Calculated properties

compound; symmetry; system; functional; remark; formation enthalpy [eV per atom]; expt.
GeHfO8SiSn; I-4; -; GGA-PBEsol; -; -2.38; -
CoMo2Ni; Pmmm; -; LDA; -; 0.01; -
Ca2Ir3O8; R-3m; -; SevenNet-0 (machine-learned potential); -; -1.49; -
Al2AsGa2NP2; Cm; -; RPBE; doubtful: it includes the strain energy of another functional's geometry; -0.50; -
Nb2PdS6; C2/m; -; r²SCAN+rVV10; -; -1.00; -
zirconium disulphide (ZrS2); Pca21; -; r²SCAN; -; -1.71; ZrS2 (α, P-3m1): formation enthalpy = -577.39 kJ/mol, or -1.9948 eV/atom (298 K)
MoNbSe8W2; Pmm2; -; rSCAN; doubtful: it includes the strain energy of another functional's geometry; -0.75; -
GaInSe2; P63mc; 2D sheet, 1-layer slab; rSCAN; doubtful: it includes the strain energy of another functional's geometry; -0.64; -
HfO8W2Zr; C222; -; GGA-PBE; -; -2.48; -
As3Cl3Pb2Sr2; Cm; -; LDA; doubtful: it includes the strain energy of another functional's geometry; -1.13; -
Al2InN4Y; Pmmm; -; PET-OMAD-S (machine-learned potential); -; -0.78; -
CrS3Si; -; 2D sheet; GGA-PBE; not the ground state; -0.62; -
NbWS2Se2; Pm; -; r²SCAN+rVV10; doubtful: it includes the strain energy of another functional's geometry; -0.90; -
CoNiCu; Imm2; -; optB88-vdW; -; 0.09; -
AsGa2Sb; P3m1; -; GGA-PBEsol; -; -0.18; -
AlO6ScY2; R-3; -; LDA; doubtful: it includes the strain energy of another functional's geometry; -3.77; -
MgGe5O6; Pmm2; -; rev-vdW-DF2; doubtful: it includes the strain energy of another functional's geometry; -1.44; -
Ge2Mg4O12SiSn; P1; -; PBEsol+D3(BJ); doubtful: it includes the strain energy of another functional's geometry; -2.23; -
tungsten diphosphide (WP2); C2/m; -; PET-OMAD-S (machine-learned potential); -; -0.49; -
RhGe; Pnma; -; vdW-DF-cx; doubtful: it includes the strain energy of another functional's geometry; -0.55; formation enthalpy = -113.8 kJ/mol (direct synthesis calorimetry)
AlGa2In2N6Sc; Cm; -; GGA-PBE; -; -0.57; -
3R-MoSSe; R3m; -; MS2; doubtful: it includes the strain energy of another functional's geometry; -0.78; -
Hf4Se10Ti; C2/m; -; r²SCAN+D3(BJ); -; -1.51; -
cadmium silicon diarsenide (CdSiAs2); R3m; -; PBE+D3(BJ); -; 0.11; CdSiAs2 (I-42d): formation enthalpy = -74.5 kJ/mol